Computed values

compound; space group; case; method; remark; result; lab value
Mg2Sn2P3As; C2; +1.5% biaxial strain in the (001) plane; PBEsol; -; computed direct gap E_g,dir 0.954 eV; -
AlIn2; C2/m, #12; with the lattice vectors of In2Sn; PBEsol; doubtful; D(E) averaged from about 0.2 eV below to about 0.2 eV above E_F 0.500 states/eV per atom; -
AcO6ScTe; P312, #149; uniaxial strain ε = +2% along [0001]; HSE06; -; volume 14.8 Å³/atom; -
Fr2CuAgO4; Amm2; -; HSE06; -; "unit-cell parameter a 5.703 Å; b-axis lattice constant 5.497 Å; lattice constant c 12.50 Å; density 5.776 g/cc; ⟨d_NN⟩ 2.142 Å; average distance between O and its 2 nearest neighbours 1.901 Å"; -
AlCuNi2; I4/mmm, #139; under biaxial strain of +1% in the (001) plane; r²SCAN; -; out-of-plane strain normal to (001) -1.568 %; -
AgBa4Li3Sb4; Imm2, #44; -; PBEsol; -; computed electronic band gap 0.45 eV; -
AsCs2Rb; Fm-3m, #225; -; SevenNet-l3i5 (machine-learned potential); -; min. optical phonon freq. at Γ (imag. as negative) 38.17 1/cm; -
AlCuPtTi; F-43m, #216; -; HSE06; -; "D(E) averaged from about 0.2 eV below to about 0.2 eV above E_F 0.160 states/eV per atom; mean magnitude of the group velocity on the Fermi surface 2.842 10⁵ m/s"; -
face-centered cubic silver; -; under biaxial strain of +1.5% in the (111) plane; optB88-vdW; -; "D(E) averaged from about 0.2 eV below to about 0.2 eV above E_F 0.270 states/eV per atom; mean magnitude of the group velocity on the Fermi surface 14.32 10⁵ m/s; Drude plasma energy ħω_p averaged over directions 9.086 eV; intraband plasma frequency ω_p (E ∥ ab) 9.053 eV; free-carrier plasma energy in the c direction 9.154 eV; bulk resistivity × MFP, directional mean 8.747 10⁻¹⁶ Ω m²"; unstrained Ag (Fm-3m): plasma energy 9.1 eV (300 K, infrared Drude fit), plasma energy 9.2 eV (optical constants), plasma energy 9 eV (approximate, Drude plasma energy)
Ta4WMoCu2; Amm2; -; HSE06; -; D(E) averaged from about 0.2 eV below to about 0.2 eV above E_F 0.619 states/eV per atom; -
Ga2TaV; Amm2, #38; under biaxial strain of +1.6% in the (001) plane; MS-PBEl; -; "D(E) averaged from about 0.2 eV below to about 0.2 eV above E_F 0.345 states/eV per atom; mean magnitude of the group velocity on the Fermi surface 3.347 10⁵ m/s; strain-induced change in total energy 7.489 meV per atom; average in-plane stress (tensile positive) 4.409 GPa"; -
Ba3LaO4; C2/m, #12; under biaxial strain of -3% in the (001) plane; r²SCAN; -; "longest La–neighbour distance in the first coordination sphere 2.517 Å; out-of-plane strain normal to (001) 2.369 %"; -
Ba2TlVO6; I4/m; on the lattice of Ba2TlNbO6; r²SCAN; doubtful; min. optical phonon freq. at Γ (imag. as negative) -111.7 1/cm; -
Cs2KMoBrF5; I4mm; +3% biaxial strain in the (001) plane; PBEsol+DMFT; -; "largest persistent d-electron local moment in the paramagnet 2.859 μB; instantaneous d-shell moment (maximum over sites) 2.967 μB"; -
Pb2Sc3; R-3m, #166; -; HSE06; -; volume 26.9 Å³/atom; -
AgSrAs; P4/nmm; -; HSE06; -; volume 24.7 Å³/atom; AgSrAs (P63/mmc): volume 24.55 Å³/atom (diffraction)
Mg2NaRbSb2; P4mm, #99; -; PBEsol+D3(BJ); -; E_form -0.56 eV per atom; -
SSeSnSr; Pmm2, #25; -; HSE06; -; volume 28.5 Å³/atom; -
Au4LiY; R3m, #160; -; HSE06; -; computed electronic band gap 0.00 eV; -
Ca8CoPt; Fm-3m, #225; -; HSE06; doubtful; energy relative to the composition-weighted average of Ca4Co and Ca4Pt in their Pm-3m forms -4.863 meV per atom; -
Au2MgSc; P4/mmm, #123; -; PET-MAD-S 1.6 (machine-learned potential); -; E_form -0.74 eV per atom; -
NbAl3; P4/mmm; -; PET-OMat-S (machine-learned potential); -; volume 16.9 Å³/atom; -
Pb2SnSeTe2; C2; -; PBE0; -; computed electronic band gap 1.16 eV; -
La2TiInO6; R-3; -; HSE06; -; volume 13.2 Å³/atom; -